[r2SCAN] CuF3 (P6_322, #182): a-axis length = 4.692 angstrom, cell parameter along the c axis = 4.453 angstrom
[r2SCAN] MgLaZnIn2 (I-4m2, #119): a-axis length = 4.531 angstrom, cell parameter along the c axis = 12.05 angstrom, ρ = 6.149 g/cm³, mean nearest-neighbour distance = 2.925 angstrom, shortest interatomic distance = 2.777 angstrom
[HSE06] InVO4 (Cmcm, #63), Pd_V defect, 1 out of 6: a-axis length = 5.830 angstrom, unit-cell parameter b = 8.401 angstrom, cell parameter along the c axis = 6.700 angstrom, avg. dopant–NN distance (4 neighbors) = 1.844 angstrom, relative change in mean atomic volume = 0.389 %
[r2SCAN] ordered Sn0.5Ge0.25Si0.25 (Pm, #6), Sb_Sn defect (site 4 of 6), 1 out of 12: a-axis length = 7.482 angstrom, unit-cell parameter b = 4.305 angstrom, cell parameter along the c axis = 10.51 angstrom, avg. dopant–NN distance (4 neighbors) = 2.766 angstrom, relative change in mean atomic volume = 0.813 %
[r²SCAN+rVV10] ZrMoSe3Te (P3m1, #156), Sb_Se defect (site 2 of 3), 1 out of 12: a-axis length = 3.563 angstrom, cell parameter along the c axis = 13.25 angstrom, avg. dopant–NN distance (3 neighbors) = 2.780 angstrom, relative change in mean atomic volume = 0.989 %
[r2SCAN] LiTiSi2O6 (C2/c): a-axis length = 9.817 angstrom, unit-cell parameter b = 8.608 angstrom, cell parameter along the c axis = 5.272 angstrom, ρ = 3.272 g/cm³, mean nearest-neighbour distance = 1.694 angstrom, conventional unit-cell parameter β = 109.5 °
[PBEsol] FeAu4, (101) film, about 8 Å thick ({551} on the underlying cubic axes): a-axis length = 2.842 angstrom, unit-cell parameter b = 20.02 angstrom, mean nearest-neighbour distance = 2.677 angstrom, geometric thickness (center to center of the outermost atoms) = 7.769 angstrom
[HSE06] Mg2Pb2SnS5 (R3m, #160): a-axis length = 3.966 angstrom, cell parameter along the c axis = 49.65 angstrom, ρ = 5.465 g/cm³, mean nearest-neighbour distance = 2.770 angstrom, shortest interatomic distance = 2.673 angstrom
[r2SCAN] Cu3BiS4 (Pmn2_1, #31), Sb_Bi defect, 1 out of 4: a-axis length = 7.608 angstrom, unit-cell parameter b = 6.567 angstrom, cell parameter along the c axis = 6.394 angstrom, avg. dopant–NN distance (4 neighbors) = 2.473 angstrom, relative change in mean atomic volume = -0.982 %
[r2SCAN] ordered Ba0.5Ca0.5S (P6_3/mmc, #194): a-axis length = 4.217 angstrom, cell parameter along the c axis = 14.30 angstrom
[r2SCAN] ScZr2PdCu2Al3 (Amm2, #38), Au_Pd defect, 1 out of 4: a-axis length = 4.056 angstrom, unit-cell parameter b = 11.39 angstrom, cell parameter along the c axis = 6.623 angstrom, avg. dopant–NN distance (9 neighbors) = 2.705 angstrom, relative change in mean atomic volume = 0.452 %
[PBEsol] FeCo2Ni (P3m1, #156), Zn_Co defect (site 2 of 6), x_Zn = 16.7% (remark: doubtful): a-axis length = 2.466 angstrom, cell parameter along the c axis = 23.98 angstrom, avg. dopant–NN distance (12 neighbors) = 2.506 angstrom, relative change in mean atomic volume = 1.690 %
[r²SCAN+D3(BJ)] SbTeBr (P3m1, #156): a-axis length = 4.183 angstrom, cell parameter along the c axis = 6.573 angstrom, ρ = 5.490 g/cm³, mean nearest-neighbour distance = 2.987 angstrom, average layer-to-layer distance = 6.573 angstrom
[r2SCAN] Hf2GaC (R-3m): a-axis length = 3.279 angstrom, cell parameter along the c axis = 20.78 angstrom
[r2SCAN] Cs2NbOCl5 (I4mm, #107): a-axis length = 7.138 angstrom, cell parameter along the c axis = 10.78 angstrom
[HSE06] SrAl4O7 (C2/c, #15), Hf_Al defect (site 2 of 2), 1 out of 8: a-axis length = 13.34 angstrom, unit-cell parameter b = 9.156 angstrom, cell parameter along the c axis = 5.605 angstrom, avg. dopant–NN distance (4 neighbors) = 1.986 angstrom, relative change in mean atomic volume = 4.505 %
[r2SCAN] ScGeBiTe4, Sb_Te defect (next to 3 Bi) in a sheet, 1 out of 16: a-axis length = 4.248 angstrom, geometric thickness (center to center of the outermost atoms) = 10.89 angstrom, avg. dopant–NN distance (3 neighbors) = 2.965 angstrom, relative change in area per atom = -0.963 %
[PBEsol] bcc Fe (Im-3m, #229), Al_Fe defect, 1 out of 32: a-axis length = 2.792 angstrom, avg. dopant–NN distance (8 neighbors) = 2.462 angstrom, relative change in mean atomic volume = 0.559 %
[r2SCAN] V3Pd2 (I4/mmm, #139), Ti_V defect (13-fold site), 1 out of 15: a-axis length = 2.991 angstrom, cell parameter along the c axis = 15.67 angstrom, avg. dopant–NN distance (13 neighbors) = 2.768 angstrom, relative change in mean atomic volume = 0.890 %
[r2SCAN] PtNiAl3 (P3m1, #156): a-axis length = 4.109 angstrom, cell parameter along the c axis = 15.18 angstrom
[r2SCAN] WTiSi3C5 (P3m1): a-axis length = 3.129 angstrom, cell parameter along the c axis = 13.46 angstrom
[r2SCAN] ordered Ga0.25Al0.75As (I-42m, #121), Zn_Al defect (site 1 of 2), 1 out of 15: a-axis length = 5.674 angstrom, cell parameter along the c axis = 11.34 angstrom, avg. dopant–NN distance (4 neighbors) = 2.447 angstrom, relative change in mean atomic volume = -0.116 %
[r2SCAN] Ag9Cu3Sn4 (Pm, #6), Pb_Sn defect (site 4 of 4), 1 out of 8: a-axis length = 5.961 angstrom, unit-cell parameter b = 4.687 angstrom, cell parameter along the c axis = 10.22 angstrom, avg. dopant–NN distance (12 neighbors) = 3.030 angstrom, relative change in mean atomic volume = 0.858 %
[r2SCAN] Zr3InC (Cmcm, #63), Sn_In defect, 1 out of 6: a-axis length = 3.436 angstrom, unit-cell parameter b = 11.99 angstrom, cell parameter along the c axis = 9.289 angstrom, avg. dopant–NN distance (8 neighbors) = 3.040 angstrom, relative change in mean atomic volume = -0.190 %
[r2SCAN] Fe3Al2Si3 (P-1, #2), Pd_Al defect (13-fold site), 1 out of 8: a-axis length = 4.580 angstrom, unit-cell parameter b = 6.278 angstrom, cell parameter along the c axis = 7.408 angstrom, avg. dopant–NN distance (13 neighbors) = 2.698 angstrom, relative change in mean atomic volume = 0.752 %
[PBEsol] AgSn5 (Fmmm, #69), In_Ag defect, 1 out of 4: a-axis length = 9.513 angstrom, unit-cell parameter b = 9.788 angstrom, cell parameter along the c axis = 13.44 angstrom, avg. dopant–NN distance (8 neighbors) = 3.168 angstrom, relative change in mean atomic volume = 1.114 %
[r2SCAN] Ag5In3 (P3m1, #156), Ni_Ag defect (site 3 of 5), 1 out of 20: a-axis length = 3.110 angstrom, cell parameter along the c axis = 19.00 angstrom, avg. dopant–NN distance (12 neighbors) = 2.913 angstrom, relative change in mean atomic volume = -0.768 %
[r2SCAN] TaRu3 (Pm-3m): a-axis length = 3.871 angstrom, ρ = 13.86 g/cm³, mean nearest-neighbour distance = 2.738 angstrom, mean Ta–neighbor distance (12 nearest neighbors) = 2.738 angstrom
[r2SCAN] Ba3SeO6 (R-3), Sr substituting for Ba (6-fold site), 1 in 9: a-axis length = 6.036 angstrom, cell parameter along the c axis = 14.72 angstrom, avg. dopant–NN distance (6 neighbors) = 2.408 angstrom, relative change in mean atomic volume = -2.236 %
[r²SCAN+D3(BJ)] 1T-TiS2 (P-3m1): a-axis length = 3.403 angstrom, cell parameter along the c axis = 5.700 angstrom [experiment: a = 3.405, c = 5.691 Å (C6)]
[r²SCAN+rVV10] ReI3 (P21/m), Cl substituting for I (site 3 of 6), 1 in 18: a-axis length = 8.737 angstrom, unit-cell parameter b = 11.29 angstrom, cell parameter along the c axis = 9.254 angstrom, average nearest-neighbor distance at the doped site = 2.277 angstrom, relative change in mean atomic volume = -1.946 %
[r2SCAN] enargite-type Cu3PS4: a-axis length = 7.224 angstrom, unit-cell parameter b = 6.289 angstrom, cell parameter along the c axis = 6.038 angstrom [experiment: a = 7.289, b = 6.334, c = 6.083 Å (single crystal, 296 K, single-crystal XRD, on the paper's own axes)]